| crystal | space group | system | functional | remark | top zone-centre optical mode [cm⁻¹] | experiment |
|---|---|---|---|---|---|---|
| CdNSe₃ | R-3, no. 148 | - | r2SCAN+D3(BJ) | without LO-TO splitting | 676 | - |
| V4Co4SiGe3 | P-43m | at 4 GPa | SevenNet-0 (machine-learned potential) | without LO-TO splitting | 320 | - |
| Na₂LiPSe₄ | I-4, no. 82 | - | DFT-PBEsol | without LO-TO splitting | 416 | - |
| C₄N₆ | Cmce, no. 64 | - | vdW-DF3-opt1 | without LO-TO splitting | 2306 | - |
| ZnAl₂O₄ spinel | - | - | DFT-PBEsol | without LO-TO splitting | 751 | highest zone-centre phonon 758 cm⁻¹ (single crystal, Raman) |
| W₃Rh | Fm-3m, no. 225 | - | DFT-PBEsol | without LO-TO splitting | 176 | - |
| Hf₂S₂SeTe | P3m1, no. 156 | on the lattice of Ti2S2SeTe | rVV10 | without LO-TO splitting | 337 | - |
| Y2NiP | Amm2 | - | DFT-PBEsol | without LO-TO splitting | 288 | - |
| MgAg₂GeS₄ | I-4, no. 82 | - | DFT-PBEsol | without LO-TO splitting | 367 | - |
| Ba2Al2O5 | C2/m | - | SevenNet-l3i5 (machine-learned potential) | without LO-TO splitting | 705 | - |
| Ca₂VAsO₇ | Cm, no. 8 | +1% uniaxial strain along [100] | DFT-PBEsol | without LO-TO splitting | 910 | - |
| NbW₃CN₃ | P3m1, no. 156 | - | PET-OMat-S (machine-learned potential) | without LO-TO splitting | 709 | - |
| FeAsS | P21/c | at 3 GPa | DFT-PBEsol | without LO-TO splitting | 484 | - |
| GaAlSSe₂ | Cc, no. 9 | -4.5% biaxial strain in the (001) plane, other dimensions held | DFT-PBEsol | without LO-TO splitting | 489 | - |
| ZrHfS3Te | P3m1 | - | r2SCAN+rVV10 | without LO-TO splitting | 324 | - |
| Pb₃Sn₃Se₂Te₄ | C2/m, no. 12 | +3% biaxial strain in the (010) plane, other dimensions held | SevenNet-0 (machine-learned potential) | without LO-TO splitting | 127 | - |
| ZnCd₃SSe₂Te | Cm, no. 8 | +2% uniaxial strain along [010] | DFT-r2SCAN | without LO-TO splitting | 265 | - |
| GaAlAs₂ | R-3m, no. 166 | - | DFT (LDA) | without LO-TO splitting | 236 | - |
| SrPbHf2O6 | Imm2 | +1% uniaxial strain along [001] | DFT-PBEsol | without LO-TO splitting | 792 | - |
| HfZr₂ | P6/mmm, no. 191 | - | HSE03 | without LO-TO splitting | 153 | - |
| Ti₂Al₂CN | Imm2, no. 44 | - | DFT-PBEsol | without LO-TO splitting | 767 | - |
| Cu₆ZnAl | P-6m2, no. 187 | - | DFT-PBEsol | without LO-TO splitting | 310 | - |
| CoPt₄Ni | P4/mmm, no. 123 | - | DFT-PBEsol | without LO-TO splitting | 253 | - |
| HfNiZn₂ | F-43m, no. 216 | on the lattice of HfPdZn2 | DFT (LDA) | doubtful: differences from other cells or methods may come from unequal k-meshes, smearings or other settings; without LO-TO splitting | 181 | - |